PBEsol+SOC predicts that CsKReBr6 [F-43m] (remark: not the ground state) has a total magnetic moment per atom of 0.32 μ_B/atom.
GGA-PBEsol gives Ca3Fe2O4Cl2 [I4/mmm] a total magnetic moment per atom of 0.56 μ_B/atom.
revM06 predicts that Mn2GeBr6 [P-31c] has a total magnetic moment per atom of 1.11 μ_B/atom.
r²SCAN predicts that Cs2FeBrF6 [I4/mmm] (spins alternating (110) planes) has a total magnetic moment per atom of 0.00 μ_B/atom.
LDA predicts that CoNi12Au3 [P4/mmm] has a total magnetic moment per atom of 0.50 μ_B/atom.
HSE12 gives scheelite GdTaO4 a total magnetic moment per atom of 1.17 μ_B/atom. Measurements on GdTaO4 (C2/c) find a saturation moment per atom of 1.147 μB (powder, saturating magnetisation at 2 K and 9 T).
LDA gives V3FeAl2C2 [P3m1] a total magnetic moment per atom of 0.22 μ_B/atom.
r²SCAN gives Fe3Pt [P2/m] a total magnetic moment per atom of 2.26 μ_B/atom. When Fe0.75Pt0.25 (Pm-3m) is measured, the saturation moment per atom is 2.15 μB.
GGA-PBEsol gives CaCuO2 [Pmmn] a total magnetic moment per atom of 0.25 μ_B/atom.
r²SCAN gives Co10CuPd [Cm] a total magnetic moment per atom of 1.51 μ_B/atom.
GGA-PBEsol gives MnPd7 [I4/mmm] a total magnetic moment per atom of 0.00 μ_B/atom.
rSCAN gives Fe3CuN [Pm-3m] a total magnetic moment per atom of 1.60 μ_B/atom.